According to optB88-vdW, ordered AgBiS$_{1.5}$Se$_{0.5}$ [C2, #5] (constrained to the Ag$_2$Tl$_2$S$_3$Se lattice) has a calculated band gap of 0.44 eV.
At the WC level, CsInS2 [I-4m2] shows a calculated band gap of 1.59 eV.
According to r2SCAN+rVV10, ordered LuI$_{0.5}$Cl$_{0.5}$Br$_2$ [P1, #1] has a calculated band gap of 3.97 eV.
According to HSE06 hybrid DFT, FrRbK$_2$OI$_2$ [I4mm, #107] has a calculated band gap of 2.37 eV.
At the HSE12s level, BaCu$_2$SiSe$_2$Te$_2$ [C2, #5] shows a calculated band gap of 1.91 eV.
In experiments on unstrained ZnSnAs2 (I-42d), the band gap is 0.59 eV (single crystal). According to GW (G0W0 from HSE06), chalcopyrite ZnSnAs$_2$ [I-42d, #122] (uniaxial ε_[001] = -2.4%, ε$_⊥$ = 0) has a calculated band gap of 0.84 eV.
According to GGA-PBEsol, VNbP$_2$ [P-3m1, #164] has a calculated band gap of 0.00 eV.
According to LDA (VWN), CaGa$_2$SiN$_4$ [I-42m, #121] (at 12 gigapascals) has a calculated band gap of 2.24 eV.
At the SOGGA level, YLuZnIn [I4/mmm, #139] shows a calculated band gap of 0.00 eV.
According to HSE06 hybrid DFT, K2Na2TiTe4 [C222] (-1% biaxial strain in the (100) plane) has a calculated band gap of 2.15 eV.
According to HSE06 hybrid DFT, ZrTa$_2$Ru [P4mm, #99] has a calculated band gap of 0.00 eV.
According to GGA-PBEsol, La2AlTe [Cmcm] has a calculated band gap of 0.00 eV.
Measurements on unstrained Hf3N4 (cubic (c-Hf3N4), I-43d) find a band gap of 1.8 eV. According to GGA-PBEsol, Hf$_3$N$_4$ [C2/m, #12] (-1.5% equibiaxial strain in (001)) has a calculated band gap of 0.78 eV.
As measured, ZnV2O6 (C2/m) has a band gap of 2.09 eV (powder, diffuse reflectance). At the RS-DDH level, ZnV$_2$O$_6$ [C2, #5] shows a calculated band gap of 4.74 eV.
At the r2SCAN+SOC level, WAlO$_4$ [C2/m, #12] ((001) biaxial strain, ε$_∥$ = +2%, ε$_⊥$ = 0) shows a calculated band gap of 1.32 eV.
According to HISS+SOC, TaNi$_4$Al$_5$ [P4/mmm, #123] has a calculated band gap of 0.00 eV.
In the lab, Cd0.2Zn0.8S (alloy, F-43m) shows a band gap of 3.25 eV (film, 190 nm, optical absorption). At the RS-DDH level, ordered Cd$_{0.2}$Zn$_{0.8}$S [R3m, #160] shows a calculated band gap of 2.94 eV.
According to CAM-B3LYP, Ba$_2$AgAuO$_4$ [C2/m, #12] has a calculated band gap of 5.75 eV.
At the mBJ level, Ba$_2$LaNbO$_6$ [C2/m, #12] shows a calculated band gap of 4.08 eV.
According to HSE12s, Ag$_2$Zn [I4/mmm, #139] (+2.4% equibiaxial strain in (100)) has a calculated band gap of 0.00 eV.
According to HSE06 hybrid DFT, CsNa$_2$Sb [R3m, #160] has a calculated band gap of 0.66 eV.
According to B3LYP, Ga2AlB2As5 [Cm] has a calculated band gap of 1.85 eV.
According to PBEsol+U, CuAgCoBr4 [I-4] has a calculated band gap of 1.65 eV.
According to HSEsol, ZrAuAl [Amm2] has a calculated band gap of 0.00 eV.